Calculated properties

At the r2SCAN+U level, BaCoSi₂O₆ (Cmme) shows a density of 4.05 g/cc and a ΔE vs. competing phases of 42 meV per atom.
At the HSE06 level, CsCu₃S₂ (P3̄m1) shows a computed direct gap Eg^dir of 2.87 eV.
According to HSE06, Rb3TaS4 (Pnma) has an E_f of -1.40 eV/atom.
According to r2SCAN, YMnCu (C2/m) has a magnetic moment of 0.00 μB per atom.
At the r2SCAN+rVV10 level, PdTe2I6 (P-1) shows a lattice energy of 208.6 kJ/mol.
According to r2SCAN, Ca₂AuBi (Fm3̄m) has an E_f of -0.93 eV/atom.
At the r2SCAN level, Co4AlP3 (Pc) shows a volume of 11.5 Å³/atom.
At the r2SCAN level, MnFe2Al5 (I4/mmm) (remark: the magnetic order is undecided) shows a max. atomic moment of 2.77 Bohr magnetons, a magnetization of 0.76 T, a spin polarization ratio at the Fermi energy (absolute value) of 57 % and a min(E_non-FM) − EFM of 1 meV per magnetic atom.
According to r2SCAN, CaMgCu₂P₂ (P3̄m1) has a magnetic moment of 0.00 μB per atom.
At the PBE level, Sm₂MgGa₂ (P4/mbm) shows a density of 6.23 g/cc, a ΔE vs. competing phases of 15 meV per atom and a DOS at the Fermi level of 0.82 per eV per atom.
According to r2SCAN+U, V₃O₄F₂ (Pmn2₁) has a computed band gap of 0.24 eV.
At the r2SCAN+rVV10 level, Cs₄CrSiP₄ (P1̄) shows a volume of 32.3 Å³/atom.
At the r2SCAN+U level, Na₂NiMn₄Cl₁₃ (C2/m) shows a density of 2.78 g/cc and a ΔE vs. competing phases of 31 meV per atom.
At the r2SCANh level, Al₂Se₃ (Cc) shows an E_f of -1.04 eV/atom. As measured, it has a formation enthalpy of -566.9 kJ/mol (monoclinic, 298.15 K).
At the r2SCAN level, Li4SmTl3 (Cc) (remark: 4f levels left out) shows a computed band gap of 0.00 eV.
According to r2SCAN+rVV10, CsMn2NS (I4mm) has a computed direct gap Eg^dir of 1.22 eV.
According to r2SCAN+rVV10, Cu₃Ti₃I₁₄ (P1) has a volume of 35.0 Å³/atom.
According to r2SCAN+U+rVV10, MnCl (R3̄m) has an E_f of -1.03 eV/atom.
At the HSE06+D3 level, NaPbF₃ (P6₃) shows an E_f of -2.53 eV/atom.
According to r2SCAN+rVV10, beta-Sr₂GeN₂ has an E_f of -0.87 eV/atom.
According to r2SCAN0, double perovskite Cs₂NaYF₆ has a computed band gap of 10.67 eV.
According to r2SCAN, Na2HfF6 (Fddd) has a volume of 13.6 Å³/atom.
At the PBEsol+U+V level, CoMoO(PO₄) (C2/c) (element: Mo) shows an average linear-response Hubbard U of 4.54 eV, an average metal–ligand intersite Hubbard V from linear response of 1.07 eV and a fraction of d character at the top of the valence band in PBEsol+U+V of 50 %.
At the rev-vdW-DF2 level, SnTe (Pnma) shows a volume of 32.0 Å³/atom. When SnTe (Fm-3m) is measured, the volume is 31.11 Å³/atom (diffraction).
According to r2SCAN+U, PbFeF₇ (C2/c) has a magnetic moment of 0.00 μB per atom.
At the PBE level, KV₂O₄ (C2/m) shows a density of 3.61 g/cc, a ΔE vs. competing phases of 57 meV per atom, an energy of cohesion of 5.67 eV/atom and a DOS at the Fermi level of 0.61 per eV per atom.
According to HSE06+D3, Bi₂ZnTiO₆ (Amm2) has a computed direct gap Eg^dir of 2.64 eV, a density of 7.12 g/cc and a ΔE vs. competing phases of 137 meV per atom.
According to HSE06, RaBaW₂O₈ (I4̄) has a computed band gap of 6.41 eV.
According to PBE, Cs₄PbMnS₄ (I222) has a computed direct gap Eg^dir of 1.85 eV.
At the AFQMC on cohesion (against r2SCAN) level, TeSeO₆ (R3̄) shows a cohesive energy correction ΔE_coh from AFQMC of -0.06 eV/atom.
According to HSE06, Lu₂O₂(CN₂) (P3̄m1) has a computed direct gap Eg^dir of 5.16 eV.
According to PBE, LuVO3 (Pnma) has a max. atomic moment of 1.47 Bohr magnetons, a magnetization of 0.42 T, a spin polarization ratio at the Fermi energy (absolute value) of 100 % and a min(E_non-FM) − EFM of 12 meV per magnetic atom. Measurements on it find an ordered moment of 1.18 μB (distorted perovskite, for V, 4.2 K, neutron diffraction).